hexagonal Al1 B4 N1 O6 (No. 186); r2SCAN; volume: 8 Å³/atom
Na5BrCl4 (I4/mmm); DD-RSH-CAM with spin-orbit coupling; calculated excess of the least direct gap over the band gap by DD-RSH-CAM: 0.00 eV
monoclinic Ba2 Br5 Cs1 (No. 14); r²SCAN+rVV10; volume: 37 Å³/atom [measured: volume = 37.36 Å³/atom (diffraction)]
rhombohedral In1 Lu1 Se2(0001) surface (No. 166), differently terminated; r²SCAN+rVV10 (remark: may be polar); surface energy: 0.7 J/m2
tetragonal Ca2 Mg1 Zn2(001) surface (No. 127); PET-MAD; transition-state energy for splitting NH3 by a learned potential, which relaxed the structures: 0.18 eV; adsorption energy of whole NH3 by a learned potential, which relaxed the structures: -0.66 eV; energy of NH3's fragments side by side by a learned potential, which relaxed the structures: -1.74 eV
monoclinic UB$_2$O$_6$ (uranyl metaborate) (No. 15), (001) surface plane; r²SCAN+rVV10; surface energy: 0.2 J/m2
hexagonal lanthanum oxysulphide (No. 164); r2SCAN; formation energy: -3.5 eV/atom [measured: formation enthalpy = -1724 kJ/mol (powder, average of compiled experimental values)]
lithium-doped CdTe with a dopant concentration of 10^16.7 cm⁻³, grown at 420 °C and anion share 0.6; r²SCAN; log10 of the holes per cm³: 16.69; acceptor level: 0.0498 eV; log10 of the solubility per cm³: 19.93; supersaturation: -0.609 eV